Calculated properties

At the HSE06+BSE level, barium gallate [P6322] shows a refractive index at 589 nm with excitons of 1.868.
At the r2SCAN level, Ga2Fe6C [P4/mmm] shows a formation energy of 0.0 eV/atom.
At the PET-MAD-S 1.6 (machine-learned potential) level, MgHg2PbTe2S2 [C2] shows a volume of 31 Å³/atom.
At the AM05 level, NaB2NbO6 [R-3] shows a mean electronic relative permittivity of 3.838, a long-wavelength refractive index (mean over directions) of 1.959 and a birefringence (extraordinary less ordinary index) of -0.366.
At the r2SCAN+rVV10 level, Ta8Co3C [P422] shows a volume of 15 Å³/atom.
According to AM05, YBa2S3 [P-3m1] has a density of states within about 0.2 eV of the Fermi level of 0.272 states/eV per atom.
According to HISS, ordered Cd0.25Zn0.75Se0.25Te0.75 [R3m] has a calculated band gap of 2.2 eV.
According to B3LYP, HfZnAg2Te4 [I-4] has a calculated smallest direct gap of 2.402 eV.
According to PBEsol, AlScYIn [F-43m] (remark: without LO-TO splitting) has a highest zone-center phonon of 233 cm-1.
At the PBEsol level, ordered Na0.5Li0.5CdI3 [Cm] shows a bulk modulus of 14 GPa.
According to PBEsol, AlInBa [I4/mmm] has a bulk modulus of 29 GPa.
At the r2SCAN level, AuPdCa [Imma] shows an electron-phonon coupling constant λ of 0.166 and an electrons' mean free path at 300 K of 18.94 nm.
At the r2SCAN level, W2VSi6 [Fmmm] shows a resistivity at 300 K of 19 μΩ cm.
At the OFR2 level, Nb2TiCN2 [P-3m1] shows a volume of 10 Å³/atom.
According to GW (G0W0 from r2SCAN), LaSeO3F [P-1] (-4.5% axial strain along [001] at fixed cross-section) has a calculated smallest direct gap of 7.044 eV.
At the r2SCAN level, RbMgRhCl6 [P312] shows a volume of 28 Å³/atom.
At the PET-MAD-S 1.6 (machine-learned potential) level, Nb2Hf2CN3 [Pmmm] shows a volume of 11 Å³/atom.
According to LDA, CoCr2 [Fd-3m] has a calculated band gap of 0.0 eV.
According to HSE06, Mg2ZnCd3Se3Te3 [Cm] has a calculated smallest direct gap of 1.516 eV.
According to r2SCAN, GaMg3N [Pm-3m] has a density of states within about 0.2 eV of the Fermi level of 0.284 states/eV per atom, a Drude plasma energy (mean over directions) of 5.013 eV and a resistivity times mean free path, ρλ (mean over directions) of 15.09 10⁻¹⁶ Ω m².
As measured, AgNO3 (Pbca) has a formation enthalpy of -124.4 kJ/mol (298 K). According to PBEsol+D3(BJ), AgNO3 [R-3c] has a formation energy of -0.4 eV/atom.
In experiments on unstrained ZnIn2S4 (R3m), the volume is 22.65 Å³/atom (diffraction). According to r2SCAN+D3(BJ)-ATM, rhombohedral ZIS [R3m] (+1% biaxial strain parallel to (0001)) has a volume of 23 Å³/atom.
At the HSE06 level, SbInO3 [R3c] shows a formation energy of -1.4 eV/atom.
At the M06-HF level, ordered Na0.5Rb0.5BiO2 [C2] shows a calculated band gap of 9.1 eV.